Hf3S4Se2 (P3m1) / rVV10 / volume 23.7 Å³ per atom
Al₂Ga₄HgAgY₂ (C222) / HSE12 / volume 19.5 Å³ per atom
PtK₂S₂ (Immm) / PET-OMat-S (machine-learned potential) / volume 25.0 Å³ per atom; vs experiment: volume 23.82 Å³/atom (diffraction)
SrMg₃ (Fm3̄m) / optB88-vdW / volume 28.0 Å³ per atom
chalcopyrite SnBeAs₂ (I4̄2d) / HSE / volume 22.0 Å³ per atom
ScLaSb (P4/nmm) / r²SCAN / volume 28.7 Å³ per atom
Cd₂HgBeS₄ (R3m) / GGA-PBEsol / volume 22.1 Å³ per atom
In₂Cu₂Co (P3m1), pressure: 8 GPa / GGA-PBEsol / volume 14.9 Å³ per atom
ZnCaBaCs₂Se₄ (Cm) / PET-OMAD-S (machine-learned potential) / volume 35.1 Å³ per atom
SnHfO₄ (Cmmm), pressure: 3 GPa / HSE / volume 12.1 Å³ per atom
AgSrGe₃ (Fmm2) / HSE / volume 22.1 Å³ per atom
ZnSiN2 (R3m), at 3 GPa / PET-OMat-S (machine-learned potential) / volume 10.6 Å³ per atom
AgLaBaS₃ (Cmcm) / HSE / volume 26.4 Å³ per atom
Nb₂NaKO₆ (Pm) / MACE-MPA-0 (machine-learned potential) (remark: doubtful) / volume 13.5 Å³ per atom
CdZnPt₄Sc₂ (Cmmm) / rMS-RPBEl / volume 16.3 Å³ per atom
BiAuCa₂ (Fm3̄m), (001)-plane biaxial strain: -0.75% / revTPSS / volume 26.5 Å³ per atom
Ga₃Ir₂Ti₃ (P6̄2m) / HSE / volume 15.7 Å³ per atom
TiTaSi4 (F222) / BEEF-vdW / volume 14.3 Å³ per atom
Cu₂Mg₂Ba (Fmmm) / PET-OMat-S (machine-learned potential) / volume 23.8 Å³ per atom
Sn₂AgPd₂ (P3̄m1) / HSE / volume 19.8 Å³ per atom
MoTiSSe₃ (P3m1) / rVV10 / volume 21.3 Å³ per atom
PtNiTa₃ (Fmm2) / EAM (force field) / volume 16.1 Å³ per atom
Mg₂C₃ (Pnnm) / rMS-RPBEl / volume 12.9 Å³ per atom
Zr₂C (R3̄m) / PET-OMAD-S (machine-learned potential) / volume 16.9 Å³ per atom